DFT results

2H-MoS$_{2}$ [P6$_{3}$/mmc], selenium-on-sulfur substitution, substituted fraction x = 1/16; LDA; theoretical largest eigenvalue gap in the neighborhood of the Fermi level: 0.827 eV; theoretical HOMO-LUMO energy gap ΔE$_{HL}$: 0.827 eV
AuOCl [R$\bar{3}$]; HSE06; theoretical largest eigenvalue gap in the neighborhood of the Fermi level: 2.351 eV; theoretical HOMO-LUMO energy gap ΔE$_{HL}$: 2.351 eV
MgZnS2 [P-4m2], Br substituting for S, under +1.5% of biaxial strain in the (001) plane, 1 in 16; HSE06 (remark: doubtful: the k-mesh, or the interpolation on it, may be too coarse); theoretical largest eigenvalue gap in the neighborhood of the Fermi level: 3.603 eV
Ca$_{2}$VO$_{3}$ [C2/m]; DSH; theoretical largest eigenvalue gap in the neighborhood of the Fermi level: 3.973 eV; theoretical HOMO-LUMO energy gap ΔE$_{HL}$: 3.973 eV; maximum site-projected spin moment: 2.462 Bohr magnetons
ramsdellite TiO2 [Pnma], Mg substituting for Ti, 1 in 8; PBEsol (remark: doubtful); theoretical largest eigenvalue gap in the neighborhood of the Fermi level: 1.766 eV [observed: undoped TiO2 (tetragonal): band gap 3.05 eV]
GeBrAt [P3m1], iodine-on-astatine substitution, substituted fraction x = 1/9; optPBE-vdW; theoretical largest eigenvalue gap in the neighborhood of the Fermi level: 1.816 eV; theoretical HOMO-LUMO energy gap ΔE$_{HL}$: 1.816 eV
YHBrI [P$\bar{6}$m2]; PBE0-1/3; theoretical largest eigenvalue gap in the neighborhood of the Fermi level: 5.220 eV; theoretical HOMO-LUMO energy gap ΔE$_{HL}$: 5.220 eV
SrLa$_{2}$SnO$_{6}$ [R$\bar{3}$], barium-on-strontium substitution, substituted fraction x = 1/4; PBEsol; theoretical largest eigenvalue gap in the neighborhood of the Fermi level: 3.559 eV; theoretical HOMO-LUMO energy gap ΔE$_{HL}$: 3.559 eV
antifluorite Li2S [Fm-3m], neutral S vacancy, 48-atom cell; LDA; theoretical largest eigenvalue gap in the neighborhood of the Fermi level: 1.802 eV; theoretical HOMO-LUMO energy gap ΔE$_{HL}$: 1.225 eV
ScTl$_{2}$InBr$_{6}$ [R3], selenium-on-bromine substitution (site 2 of 2), substituted fraction x = 1/18; BEEF-vdW; theoretical largest eigenvalue gap in the neighborhood of the Fermi level: 1.252 eV; theoretical HOMO-LUMO energy gap ΔE$_{HL}$: 0.232 eV
wurtzite CdTe, iron-on-cadmium substitution, substituted fraction x = 1/18; PBEsol; theoretical largest eigenvalue gap in the neighborhood of the Fermi level: 0.355 eV; theoretical HOMO-LUMO energy gap ΔE$_{HL}$: 0.000 eV [observed: CdTe (P63mc): band gap 1.47 eV (film, UV-Vis absorption)]
CrGa$_{2}$AlO$_{6}$ [R3], platinum-on-chromium substitution, substituted fraction x = 1/4; HSE06; theoretical largest eigenvalue gap in the neighborhood of the Fermi level: 2.281 eV; theoretical HOMO-LUMO energy gap ΔE$_{HL}$: 1.613 eV; total magnetic moment per cell: 10 Bohr magnetons; maximum site-projected spin moment: 2.876 Bohr magnetons
Mg$_{2}$ZrO$_{4}$ [I4$_{1}$/amd], selenium-on-oxygen substitution, substituted fraction x = 1/16; LDA; theoretical largest eigenvalue gap in the neighborhood of the Fermi level: 2.725 eV; theoretical HOMO-LUMO energy gap ΔE$_{HL}$: 2.725 eV
BaYF5 [C2/c], H substituting for F (2-fold site), 1 in 20; HSE06; theoretical largest eigenvalue gap in the neighborhood of the Fermi level: 6.685 eV; theoretical HOMO-LUMO energy gap ΔE$_{HL}$: 6.685 eV
Ga2NP [Cm]; HSE06; theoretical largest eigenvalue gap in the neighborhood of the Fermi level: 0.746 eV; theoretical HOMO-LUMO energy gap ΔE$_{HL}$: 0.746 eV
Mg$_{8}$O$_{2}$AsS$_{5}$ [Cc], intermediate pair; HSE06; theoretical largest eigenvalue gap in the neighborhood of the Fermi level: 1.445 eV; theoretical HOMO-LUMO energy gap ΔE$_{HL}$: 1.445 eV; total magnetic moment per cell: 2 Bohr magnetons; maximum site-projected spin moment: 0.477 Bohr magnetons; pair interaction energy (negative = attractive): -0.117 eV
Mo$_{3}$VS$_{6}$Se$_{2}$ [P$\bar{6}$m2]; HSE06; theoretical largest eigenvalue gap in the neighborhood of the Fermi level: 0.806 eV; theoretical HOMO-LUMO energy gap ΔE$_{HL}$: 0.806 eV; maximum site-projected spin moment: 1.179 Bohr magnetons
Sb$_{2}$STe$_{2}$, neutral vacancy on the sulfur sublattice (6-fold site) in a sheet, 40 atoms/cell; TASK (remark: doubtful: the cells may differ in a second way, such as a distortion that only some of them made, so their differences needn't come from the stated change); theoretical largest eigenvalue gap in the neighborhood of the Fermi level: 1.508 eV; theoretical HOMO-LUMO energy gap ΔE$_{HL}$: 1.508 eV
Ge1 Li2 S4 Zn1 [Pc, no. 7], In_Ge center, 1 out of 4; r2SCAN+D3(BJ)-ATM; theoretical largest eigenvalue gap in the neighborhood of the Fermi level: 2.995 eV; theoretical HOMO-LUMO energy gap ΔE$_{HL}$: 0.000 eV [observed: undoped Ge1 Li2 S4 Zn1 (β, monoclinic, Pc): band gap 3.49 eV]
MgNb$_{4}$O$_{10}$ [P1], titanium-on-niobium substitution (site 4 of 4), substituted fraction x = 1/8; PBEsol; theoretical largest eigenvalue gap in the neighborhood of the Fermi level: 2.256 eV; theoretical HOMO-LUMO energy gap ΔE$_{HL}$: 0.000 eV
Cd$_{5}$S$_{4}$Te [I$\bar{4}$m2], iodine-on-tellurium substitution, substituted fraction x = 1/5; HSE06; theoretical largest eigenvalue gap in the neighborhood of the Fermi level: 1.488 eV; theoretical HOMO-LUMO energy gap ΔE$_{HL}$: 0.000 eV [observed: CdS0.8Te0.2 (alloy): optical gap 2.0 eV (film, direct allowed transition, Tauc plot)]
CsVP$_{2}$S$_{7}$ [C2], neutral antisite sulfur on the phosphorus sublattice, 33 atoms/cell; GW (G0W0 from r2SCAN) (remark: doubtful); theoretical largest eigenvalue gap in the neighborhood of the Fermi level: 0.873 eV; theoretical HOMO-LUMO energy gap ΔE$_{HL}$: 0.873 eV
MgZrF$_{6}$ [Fm$\bar{3}$m]; TM; theoretical largest eigenvalue gap in the neighborhood of the Fermi level: 6.949 eV; theoretical HOMO-LUMO energy gap ΔE$_{HL}$: 6.949 eV
C40 CrSi$_{2}$ [P6$_{2}$22], sulfur-on-chromium substitution, substituted fraction x = 1/9; PBE0; theoretical largest eigenvalue gap in the neighborhood of the Fermi level: 0.987 eV; theoretical HOMO-LUMO energy gap ΔE$_{HL}$: 0.987 eV [observed: undoped CrSi2 (P6222): band gap 0.36 eV (single crystal, indirect, optical)]
YBO$_{2}$Se [Cmc2$_{1}$]; DD-r2SCANH; theoretical largest eigenvalue gap in the neighborhood of the Fermi level: 4.176 eV; theoretical HOMO-LUMO energy gap ΔE$_{HL}$: 4.176 eV [observed: band gap 3.45 eV (optical)]
Cu2ZnO4 [I41/amd]; HSE06 (remark: not the ground state); theoretical largest eigenvalue gap in the neighborhood of the Fermi level: 1.672 eV; theoretical HOMO-LUMO energy gap ΔE$_{HL}$: 1.672 eV; maximum site-projected spin moment: 1.104 Bohr magnetons
MgCdZn$_{2}$O$_{4}$ [Cmmm]; HSE06; theoretical largest eigenvalue gap in the neighborhood of the Fermi level: 2.597 eV; theoretical HOMO-LUMO energy gap ΔE$_{HL}$: 2.597 eV
SrBiNO5 [P1], Sn substituting for Bi, 1 in 4; HSE06; theoretical largest eigenvalue gap in the neighborhood of the Fermi level: 1.804 eV; theoretical HOMO-LUMO energy gap ΔE$_{HL}$: 1.804 eV; total magnetic moment per cell: 1 Bohr magnetons; maximum site-projected spin moment: 0.145 Bohr magnetons
Zn$_{3}$AsCl$_{3}$ [Pm], neutral vacancy on the zinc sublattice (site 2 of 3), 28 atoms/cell; r2SCAN-L; theoretical largest eigenvalue gap in the neighborhood of the Fermi level: 1.190 eV; theoretical HOMO-LUMO energy gap ΔE$_{HL}$: 1.190 eV
Mg3Cd5S6Se2 [Cm]; SCAN0; theoretical largest eigenvalue gap in the neighborhood of the Fermi level: 3.377 eV; theoretical HOMO-LUMO energy gap ΔE$_{HL}$: 3.377 eV
Al$_{4}$CO$_{4}$ [Cmc2$_{1}$]; HSE06; theoretical largest eigenvalue gap in the neighborhood of the Fermi level: 5.182 eV; theoretical HOMO-LUMO energy gap ΔE$_{HL}$: 5.182 eV
Pb3CdSSe3 [P1], neutral H interstitial, 32-atom cell; LMBJ; theoretical largest eigenvalue gap in the neighborhood of the Fermi level: 1.313 eV; theoretical HOMO-LUMO energy gap ΔE$_{HL}$: 0.000 eV